{"formula": "Pr2Hf4O11", "sg": "C2, no. 5", "xc": "PBE", "volume [Å³/atom]": 13.0}
{"formula": "holmium oxyfluoride", "sg": "R-3m, no. 166", "xc": "r²SCAN+rVV10", "modulus of rigidity [GPa]": 76, "Young's modulus [GPa]": 198}
{"formula": "B1 lead sulfide", "xc": "r²SCAN+rVV10", "volumetric mass density [g cm⁻³]": 7.58, "cohesive energy E_c [eV per atom]": 3.76, "measured": "density = 7.6 g/cm³ (galena), cohesive energy = 574.2 kJ/mol (298 K)"}
{"formula": "K3CoFeO5", "sg": "P1, no. 1", "xc": "r²SCAN+U", "calculated VBM–CBM gap [eV]": 1.35}
{"formula": "Rb2OsO4", "sg": "Cmc21, no. 36", "xc": "r2SCAN", "formation energy [eV per atom]": -1.56}
{"formula": "Ba3Lu4O9", "sg": "R3", "xc": "r2SCAN", "volume [Å³/atom]": 16.1, "measured": "volume = 16.24 Å³/atom (diffraction)"}
{"formula": "ordered Na1.5Li1.5BN2", "sg": "P-4, no. 81", "case": "spin polarization neglected", "xc": "r2SCAN", "volume [Å³/atom]": 11.5}
{"formula": "SiH3", "sg": "P21/c, no. 14", "xc": "r²SCAN+D3", "calculated smallest valence-to-conduction band separation at the same k-point [eV]": 5.25}
{"formula": "Sr2BeH6", "sg": "Fm-3m, no. 225", "xc": "r²SCANh", "volume [Å³/atom]": 10.6}
{"formula": "AgYOS", "sg": "P4/nmm, no. 129", "xc": "r²SCAN+D4", "net magnetization [μB/atom]": 0.00}
{"formula": "Sr5Mn5O13", "sg": "P4/m, no. 83", "case": "double counting: following, kelvin: 600", "xc": "PBEsol+DMFT at 600 K, paramagnetic", "paramagnetic bandgap E_g calculated with DMFT [eV]": 1.1, "maximum persistent local moment μ_loc (one Cartesian component, paramagnetic DMFT) [μ_B]": 3.8, "largest instantaneous local magnetic moment along one axis from DMFT [μ_B]": 3.95}
{"formula": "CaLu2S4", "sg": "Pnma, no. 62", "xc": "HSE06", "calculated smallest valence-to-conduction band separation at the same k-point [eV]": 2.66, "volumetric mass density [g cm⁻³]": 5.22, "energy above the convex hull of competing phases [meV atom⁻¹]": 75, "measured": "density = 5.41 g/cm³ (orthorhombic)"}
{"formula": "Na3P7", "sg": "R3c", "xc": "r²SCAN+rVV10", "net magnetization [μB/atom]": 0.00}
{"formula": "Rb2PdUO5", "sg": "P4/mmm, no. 123", "xc": "r²SCAN+rVV10", "net magnetization [μB/atom]": 0.00}
{"formula": "Ni4Al3Si", "sg": "Im-3m, no. 229", "xc": "r2SCAN", "volume [Å³/atom]": 11.4}
{"formula": "rubidium dihydrogen phosphate", "sg": "P2/m, no. 10", "xc": "r2SCAN", "formation energy [eV per atom]": -1.38, "measured": "RbH2PO4 (I-42d): formation enthalpy = -1562.9 kJ/mol (298 K)"}
{"formula": "MgZnTi2O6", "sg": "R3", "xc": "r2SCAN", "volumetric mass density [g cm⁻³]": 4.55, "energy above the convex hull of competing phases [meV atom⁻¹]": 2, "cohesive energy E_c [eV per atom]": 5.91}
{"formula": "Pd2IrSb", "sg": "F-43m, no. 216", "xc": "r2SCAN", "volume [Å³/atom]": 16.0}
{"formula": "U5Si2P2", "sg": "Cmce, no. 64", "xc": "r2SCAN", "formation energy [eV per atom]": -0.67}
{"formula": "CsBiSe2", "sg": "C2/c, no. 15", "xc": "r²SCAN+rVV10", "formation energy [eV per atom]": -0.84}
{"formula": "BaPbTi2O6", "sg": "P4mm, no. 99", "xc": "HSE06", "calculated smallest valence-to-conduction band separation at the same k-point [eV]": 3.62}
{"formula": "ReSi2N4", "sg": "R3m, no. 160", "xc": "r2SCAN", "volumetric mass density [g cm⁻³]": 6.67, "energy above the convex hull of competing phases [meV atom⁻¹]": 148}
{"formula": "gadolinium tetraboride", "sg": "P4/mbm, no. 127", "xc": "PBE", "net magnetization [μB/atom]": 0.00}
{"formula": "NiMn2F6", "sg": "P-31m", "xc": "r²SCAN+U", "volume [Å³/atom]": 12.1}